| formula | space group | system | theory | calculated energy gap [eV] | lab value |
|---|---|---|---|---|---|
| InGa2PBi2 | I-4m2 | - | vdW-DF3-opt1 | 0.00 | - |
| LiYPdGe | F-43m | with the lattice vectors of LiYPdSn | DFT (PBEsol) | 0.35 | - |
| VSn2S3Se3 | R3 | +2.4% (0001) biaxial strain, out-of-plane dimension fixed | HSE06+D3(BJ) | 0.00 | - |
| Nb4Mn | I4/m | ε_biax = +3% in the (001) plane | AM05 | 0.00 | - |
| RbLaSSe | R3m | with the lattice vectors of CsLaSSe | DFT (PBEsol) | 2.29 | - |
| ScZrRuCo | P4mm | - | HISS | 0.00 | - |
| PbBrI | P21/m | -2% biaxial strain in the (100) plane | r2SCAN+rVV10 | 2.83 | - |
| K2CuIrH6 | P-3m1 | ε_biax = +0.5% in the (0001) plane | HSE06 hybrid DFT | 3.24 | - |
| NaEuS2 | R-3m | - | DFT (PBEsol) | 0.00 | - |
| In3BP4 | Pmm2 | - | HISS+SOC | 1.39 | - |
| ordered Zn0.5Hg0.5S0.25Se0.25Te0.5 | Cmm2 | - | TASK | 0.72 | - |
| BaMgAg | P4/nmm | - | HSE06 hybrid DFT | 0.00 | - |
| Y2HfN3 | P-3m1 | - | HSE06 hybrid DFT | 0.00 | - |
| ordered Ga0.6Al0.4P0.2As0.8 | R3m | uniaxially strained by -1.6% along [11-20] | r2SCAN meta-GGA | 1.52 | - |
| KTaAs2 | I-42d | - | vdW-DF2 | 0.72 | - |
| 1T-hafnium diselenide | P-3m1 | ε_biax = -3.6% in the (0001) plane | r2SCAN0 | 1.45 | unstrained HfSe2 (P-3m1): band gap 1.24 eV (300 K, transmittance and thermoreflectance) |
| WPtMo2S8 | P-6m2 | - | PBEsol+DMFT | 0.00 | - |
| RbKLi2Se2 | P4mm | on the lattice of RbKLi2S2 | DD-r2SCANH | 4.81 | - |
| ordered CaS0.5Se0.5 | P-4m2 | - | HSE06 hybrid DFT | 3.99 | - |
| V2TiWS8 | Pmm2 | - | rVV10 | 0.00 | - |
| NaInGeO4 | I-4 | - | GW (G0W0@HSE06) | 5.39 | - |
| Cd2HgSnS4 | Pmm2 | on the lattice of Cd2HgZnS4 | HSE06 hybrid DFT | 1.37 | - |
| RbKMgH4 | I4mm | - | DFT-LDA | 2.98 | - |
| Ca3GaAsO3 | P63/mmc | - | DD-RSH-CAM | 1.89 | - |